Computed values

When CrMoRu (Imma, No. 74) is calculated with DFT (LDA), the mean density of states in a window of roughly ±0.4 eV centred on E<sub>F</sub> is 0.811 states/eV per atom.

We ran DFT (LDA) on BaPt<sub>4</sub>O<sub>8</sub> (R-3m, No. 166) (remark: doubtful: a missing or small moment may come from starting with too little spin, or none) and found that its mean density of states in a window of roughly ±0.4 eV centred on E<sub>F</sub> is 0.695 states/eV per atom.

When ZrTa<sub>2</sub>Pd<sub>3</sub>Zn<sub>6</sub> (Imm2, No. 44) is calculated with hybrid DFT (HSE06), the mean density of states in a window of roughly ±0.4 eV centred on E<sub>F</sub> is 0.252 states/eV per atom.

When C54 titanium disilicide (Fddd, No. 70) is calculated with SCAN+rVV10, the mean density of states in a window of roughly ±0.4 eV centred on E<sub>F</sub> is 0.342 states/eV per atom.

We ran DFT (LDA) on Ta4Nb4MnFe (Cmmm) and found that its mean density of states in a window of roughly ±0.4 eV centred on E<sub>F</sub> is 0.889 states/eV per atom.

When Ga2AlBi3 (#25) (keeping the Ga2AlSb3 lattice) is calculated with hybrid DFT (HSE06), the mean density of states in a window of roughly ±0.4 eV centred on E<sub>F</sub> is 0.034 states/eV per atom.

We ran hybrid DFT (HSE06) on CoGa<sub>2</sub> (P4/mmm, No. 123) and found that its mean density of states in a window of roughly ±0.4 eV centred on E<sub>F</sub> is 0.391 states/eV per atom and its ω<sub>max</sub>(Γ) of the simulation cell is 333.9 cm⁻¹.

We ran SCAN on Sn<sub>7</sub>S<sub>2</sub>SeTe<sub>4</sub> (R3m, No. 160) (on the lattice of Ge7S2SeTe4) and found that its mean density of states in a window of roughly ±0.4 eV centred on E<sub>F</sub> is 0.191 states/eV per atom.

In the lab, unstrained MnGa4 (cubic PtHg4 type, Im-3m) shows an ordered moment of 0.8 μB (for Mn, 1.5 K, neutron powder diffraction). We ran DFT (r2SCAN) on MnGa<sub>4</sub> (Im-3m, No. 229) (+1% biaxial strain in the (001) plane) and found that its mean density of states in a window of roughly ±0.4 eV centred on E<sub>F</sub> is 0.249 states/eV per atom, its ω<sub>max</sub>(Γ) of the simulation cell is 332.4 cm⁻¹, its maximum spin magnetic moment on a single atom is 2.046 μB, its E<sub>strain</sub> is 1.898 meV atom⁻¹ and its ⟨σ<sub>∥</sub>⟩ (tension positive) is 1.733 GPa.

When HfNbRuN<sub>3</sub> (P312, No. 149) is calculated with DFT (LDA), the mean density of states in a window of roughly ±0.4 eV centred on E<sub>F</sub> is 0.554 states/eV per atom.

We ran N12-SX on La<sub>6</sub>AlInC<sub>2</sub> (Fm-3m, No. 225) and found that its mean density of states in a window of roughly ±0.4 eV centred on E<sub>F</sub> is 0.476 states/eV per atom.

We ran MS-B86bl on Pt<sub>2</sub>B (I4/mcm, No. 140) (on the lattice of Co2B) and found that its mean density of states in a window of roughly ±0.4 eV centred on E<sub>F</sub> is 0.311 states/eV per atom.

When AlGa<sub>3</sub>Sb<sub>2</sub>Bi<sub>2</sub> (Fmm2, No. 42) is calculated with DFT (r2SCAN), the mean density of states in a window of roughly ±0.4 eV centred on E<sub>F</sub> is 0.040 states/eV per atom, the ω<sub>max</sub>(Γ) of the simulation cell is 296.4 cm⁻¹ and the mixing enthalpy with respect to P-4m2 Ga<sub>2</sub>SbBi and P-4m2 Al<sub>2</sub>SbBi is 3.681 meV atom⁻¹.

When CuIn<sub>2</sub>Sn<sub>2</sub> (Fmm2, No. 42) is calculated with vdW-DF, the mean density of states in a window of roughly ±0.4 eV centred on E<sub>F</sub> is 0.505 states/eV per atom.

We ran r2SCAN+rVV10 on AlB2-type vanadium diboride (P6/mmm, No. 191) and found that its mean density of states in a window of roughly ±0.4 eV centred on E<sub>F</sub> is 0.368 states/eV per atom.

We ran HISS on InAlP<sub>2</sub> (C2/m, No. 12) and found that its mean density of states in a window of roughly ±0.4 eV centred on E<sub>F</sub> is 0.299 states/eV per atom.

We ran WC+SOC on Rh3Al (P4/mbm) and found that its mean density of states in a window of roughly ±0.4 eV centred on E<sub>F</sub> is 0.860 states/eV per atom.

When HfZr<sub>5</sub>Rh<sub>4</sub>Cu<sub>2</sub> (I4mm, No. 107) (+4.5% biaxial strain in the (110) plane) is calculated with DFT-PBEsol, the mean density of states in a window of roughly ±0.4 eV centred on E<sub>F</sub> is 0.891 states/eV per atom, the E<sub>strain</sub> is 18.18 meV atom⁻¹ and the ⟨σ<sub>∥</sub>⟩ (tension positive) is 3.967 GPa.

We ran AM05 on ScCoFeGe<sub>2</sub> (F222, No. 22) and found that its mean density of states in a window of roughly ±0.4 eV centred on E<sub>F</sub> is 0.774 states/eV per atom.

We ran DFT (r2SCAN) on Al4Nb7Mo (I4/mmm) and found that its mean density of states in a window of roughly ±0.4 eV centred on E<sub>F</sub> is 0.720 states/eV per atom.

When NbRhSb (F-43m, No. 216) is calculated with AM05, the mean density of states in a window of roughly ±0.4 eV centred on E<sub>F</sub> is 1.149 states/eV per atom and the maximum spin magnetic moment on a single atom is 0.000 μB.

When Ti2TaNbCu8 (C2/m) is calculated with HLE17, the mean density of states in a window of roughly ±0.4 eV centred on E<sub>F</sub> is 0.548 states/eV per atom.

When TiPt<sub>4</sub> (I4/m, No. 87) is calculated with optB88-vdW, the mean density of states in a window of roughly ±0.4 eV centred on E<sub>F</sub> is 1.119 states/eV per atom.

When Li3CaRu2Ga6 (R3m) is calculated with optB88-vdW, the mean density of states in a window of roughly ±0.4 eV centred on E<sub>F</sub> is 0.433 states/eV per atom.

We ran DFT (r2SCAN) on Nb4Ni4SiGe3 (I4mm) (-0.75% uniaxial strain along [110]) and found that its mean density of states in a window of roughly ±0.4 eV centred on E<sub>F</sub> is 0.691 states/eV per atom, its E<sub>strain</sub> is 0.397 meV atom⁻¹ and its σ (uniaxial, tension positive) is -1.371 GPa.

We ran DFT (LDA) on W<sub>4</sub>Ti<sub>2</sub>C<sub>3</sub>Si<sub>3</sub> (P3m1, No. 156) and found that its mean density of states in a window of roughly ±0.4 eV centred on E<sub>F</sub> is 0.494 states/eV per atom.

We ran rVV10 on TiMo2SnS8 (P2/m) and found that its mean density of states in a window of roughly ±0.4 eV centred on E<sub>F</sub> is 0.570 states/eV per atom, its spin polarization near the Fermi level is 7.95 %, its Hill shear modulus is 25.86 GPa, its modulus of elasticity (Hill average) is 63.80 GPa, its ω<sub>max</sub>(Γ) of the simulation cell is 345.5 cm⁻¹ and its maximum spin magnetic moment on a single atom is 0.864 μB.

We ran DFT-PBEsol on Ti3Sn (Pm-3m) and found that its mean density of states in a window of roughly ±0.4 eV centred on E<sub>F</sub> is 1.474 states/eV per atom.

We ran DFT-PBEsol on Pt<sub>2</sub>Pd<sub>2</sub>Cd (Immm, No. 71) (remark: doubtful: it relaxed to a cell whose proportions differ from the given one's by over 8%) and found that its mean density of states in a window of roughly ±0.4 eV centred on E<sub>F</sub> is 1.061 states/eV per atom and its ω<sub>max</sub>(Γ) of the simulation cell is 211.5 cm⁻¹.

When MnCr<sub>3</sub>Al<sub>2</sub>B<sub>4</sub> (Cm, No. 8) is calculated with DFT-PBEsol, the mean density of states in a window of roughly ±0.4 eV centred on E<sub>F</sub> is 0.419 states/eV per atom, the Hill shear modulus is 191.9 GPa, the modulus of elasticity (Hill average) is 456.7 GPa, the ω<sub>max</sub>(Γ) of the simulation cell is 910.2 cm⁻¹, the mixing enthalpy with respect to Cmmm Mn<sub>2</sub>AlB<sub>2</sub> and Cmmm Cr<sub>2</sub>AlB<sub>2</sub> is -9.263 meV atom⁻¹ and the ν<sub>H</sub> is 0.190.

We ran DFT-PBEsol on Ga7N5As2 (R3m) and found that its mean density of states in a window of roughly ±0.4 eV centred on E<sub>F</sub> is 0.141 states/eV per atom.

When ZrWSn<sub>2</sub>Se<sub>8</sub> (C2/m, No. 12) is calculated with DFT-PBEsol, the mean density of states in a window of roughly ±0.4 eV centred on E<sub>F</sub> is 0.454 states/eV per atom, the Hill shear modulus is 16.18 GPa, the modulus of elasticity (Hill average) is 41.05 GPa, the ω<sub>max</sub>(Γ) of the simulation cell is 233.7 cm⁻¹, the ν<sub>H</sub> is 0.269 and the longitudinal sound velocity v<sub>l</sub> (polycrystalline) is 2.864 km/s.